Formula & Space group & Case & Theory & Remark & Result & expt. \\
\hline
monoclinic In3GaTe4 & Pm & two-dimensional crystal, 1 monolayer & r2SCAN+D3(BJ) & doubtful & E_vac − E_CBM 3.95 eV & - \\
trigonal MgHgSe2 & P3m1 & neutral selenium vacancy (next to 3 Hg and 1 Mg), simulation box of 36 atoms & HSE06@PBE & - & theoretical widest gap in the density of states around E_F 1.870 eV; theoretical HOMO-LUMO gap 1.870 eV & - \\
chalcostibite CuSbS2 & Pnma & (010) surface, 7.7 Å film & PBE+D3 & - & theoretical E_g 0.74 eV & CuSbS2 (Pnma): optical gap 1.4 eV (taken as an indirect edge, at an unstated temperature, by diffuse reflectance, on a powder) \\
orthorhombic WMoO6 & Cmcm & tantalum on the tungsten site, 1 of 4 replaced & rSCAN & doubtful: it includes the strain energy of another functional's geometry & substitutional energy -0.62 eV & - \\
hexagonal Mg3SeTe2 & P63mc & - & HSE & - & theoretical widest gap in the density of states around E_F 2.702 eV; theoretical HOMO-LUMO gap 2.702 eV & - \\
hexagonal Na3Sb (0001) surface & P63/mmc & 14.2 Å thick film & MACE-MPA-0+D3(BJ) (machine-learned potential) & - & surface energy 0.41 J m-2 & - \\
rhombohedral HgZn4S5 (11-20) surface & R3m & 5.8 Å thick film & SevenNet-0 (machine-learned potential) & - & surface energy 0.37 J m-2 & - \\
SrCaAsI & Pmm2 & under +1% of biaxial strain in the (001) plane (on the ordered crystal's own axes) & GGA-PBEsol & - & unit-cell parameter a 4.880 Å; b-axis length 4.957 Å; unit-cell edge length c 7.172 Å & - \\
monoclinic Al5PAs3Sb (010) surface & Cm & 6.1 Å thick film & r2SCAN+D3(BJ) & - & theoretical E_g 0.48 eV & - \\
trigonal WMoS3Se & P3m1 & neutral oxygen in an interstitial position, simulation box of 24 atoms & PBE+D3(BJ) & - & maximum host-atom displacement 0.748 Å & - \\
CdZnCl4 & - & sheet & revPBE & - & IP 7.81 eV & - \\
L12 Ni3Fe & Pm-3m & - & WC & - & net magnetic moment μ 1.20 μB per atom & saturation moment per atom 1.183 μB (magnetic induction) \\
Ta12GaGe3 & Fm-3 & - & LDA & doubtful: it includes the strain energy of another functional's geometry & formation energy referenced to the Pm-3n phases of Ta3Ge and Ta3Ga 1.992 meV/atom & - \\
monoclinic NaHS & P21/m & neutral sodium vacancy, 36-atom cell, μ_i = μ_i(pure element) & r²SCAN & - & E_form 3.67 eV & - \\
tetragonal MgHg2Te3 (100) surface & I-4m2 & 9.2 Å thick film & PBE+D3 & - & E_vac − E_CBM 3.93 eV & - \\
tetragonal In2SbBi & P4mm & two-dimensional crystal, 2-layer & r²SCAN & doubtful & density of states within about 0.2 eV of the Fermi energy 0.240 states/eV per atom & - \\